DFT results

We ran DFT-PBEsol on monoclinic Sn₂GeGa (Cm) (in the unit cell of Sn₂GeSi) and found that its nearest-neighbor distance averaged over all atoms is 2.708 Å and its average nearest-neighbor distance at the 5-coordinate Ga site is 2.812 Å.

When monoclinic MoSeO₄ (P2/m) (P = 2.5 GPa) is calculated with DFT (LDA), the density of states within about 0.4 eV of the Fermi energy is 0.453 states/eV per atom and the maximum local spin moment is 0.916 Bohr magnetons.

When cubic Cs₂PtAuH₆ (Fm3̄m) is calculated with SevenNet-l3i5 (machine-learned potential), the ΔEf is -0.25 eV atom⁻¹.

When VSnAs2Cl2 (P2/m) (at 0.5 GPa) is calculated with DFT (LDA), the magnetization M is 0.08 μ_B/atom.

When MnBi2Se2Te2 (R3m) (+2% biaxial strain in the (0001) plane, other dimensions held) is calculated with DFT (LDA), the maximum local spin moment is 4.662 Bohr magnetons.

When YScIn2N4 (Pmm2) is calculated with DFT-PBE, the lowest zone-center optical phonon frequency (negative if imaginary) is 89.18 1/cm, the direction-averaged optical dielectric constant is 9.523 and the orientationally averaged refractive index in the long-wavelength limit is 3.086.

We ran DFT (r2SCAN) on CoPdNi2Si8 (Cm) (+1.6% biaxial strain in the (010) plane) and found that its cell parameter a is 12.98 Å, its length of lattice vector b is 3.778 Å, its cell parameter along the c axis is 6.805 Å, its mass density is 5.116 g/cm3, its nearest-neighbor distance averaged over all atoms is 2.335 Å and its minimum first-shell coordination distance d_min of Si is 2.312 Å.

When monoclinic AlCl₃ (C2/m) (under uniaxial strain of -1% in the [010] direction) is calculated with PBEsol+D3, the volume per atom is 20.8 Å³/atom. Measurements on unstrained AlCl3 (C2/m) find a volume of 22.09 Å³/atom (diffraction).

When In2SbAs (P-4m2) is calculated with DFT-PBEsol, the nearest-neighbor distance averaged over all atoms is 2.703 Å, the cell parameter a is 4.462 Å, the cell parameter along the c axis is 6.305 Å and the average nearest-neighbor distance at the 4-coordinate In site is 2.733 Å.

We ran r2SCAN+rVV10 on Mo3N2 (R3m) and found that its density of states within about 0.2 eV of the Fermi energy is 0.539 states/eV per atom.

We ran DFT-PBEsol on orthorhombic Sn₃Ge₃Si₄ (Imm2) (under biaxial strain of +0.75% in the (001) plane) and found that its volume per atom is 25.5 Å³/atom.

We ran Stillinger-Weber (force field) on ZnTe (F-43m) (at 4 GPa) and found that its volume per atom is 26.6 Å³/atom. As measured, ZnTe (F-43m) at ambient pressure has a volume of 28.22 Å³/atom (diffraction).

When Co8Si3Ge (Pm) is calculated with DFT-PBE, the volume per atom is 10.9 Å³/atom.

When trigonal GaInSb₂ (P3m1) is calculated with PET-OMat-S (machine-learned potential), the volume per atom is 33.4 Å³/atom.

When orthorhombic TaW₃Se₈ (Pmm2) (under biaxial strain of +1.5% in the (010) plane) is calculated with DFT-PBEsol (remark: doubtful), the density of states within about 0.4 eV of the Fermi energy is 0.252 states/eV per atom.

When Ti2MoPtSi4 (Pm) (+3% biaxial strain in the (001) plane) is calculated with WC (remark: doubtful: the average over energy may be far from the value at the Fermi level itself, and can even change the other way), the density of states within about 0.2 eV of the Fermi energy is 0.675 states/eV per atom.

We ran DFT-PBE on MgZnSe2 (P63mc) (P3m1 order with 50% unlike pairs) and found that its mass density is 4.079 g/cm3 and its nearest-neighbor distance averaged over all atoms is 2.509 Å.

When MnGeO₃ ilmenite (P = 10 GPa) is calculated with DFT (r2SCAN), the relative volume change is -4.744 %.

We ran hybrid DFT (HSE06) on tetragonal ScBa₂TaO₆ (P4/mmm) (P4/mmm-ordered, unlike-pair fraction 67%) and found that its theoretical bandgap is 4.41 eV. Experiment gives ScBa2TaO6 (Fm-3m) a band gap of 4.66 eV (powder, diffuse reflectance).

We ran GW (G₀W₀@PBEsol) on trigonal In₂GaAlN₄ (P3m1) (+1% biaxial (0001) strain at constant perpendicular cell length) and found that its theoretical smallest direct gap is 1.093 eV.

When trigonal In₃Ga₂AlP₆ (P3m1) is calculated with DFT-PBEsol, the transverse elastic wave velocity in the polycrystal is 3.000 km s⁻¹ and the Debye characteristic temperature from elastic data is 351.2 K.

When trigonal CuZnO₂ (P3m1) is calculated with SevenNet-0 (machine-learned potential), the volume per atom is 12.1 Å³/atom.

We ran DFT-PBEsol on trigonal ReRu (P3m1) (under biaxial strain of +3% in the (0001) plane) and found that its density of states within about 0.2 eV of the Fermi energy is 0.764 states/eV per atom, its E_strain is 51.88 meV/atom and its mean biaxial stress (tension positive) is 18.91 GPa.

When trigonal InGaAlAs₃ (P3m1) is calculated with DFT (r2SCAN), the volume per atom is 24.7 Å³/atom.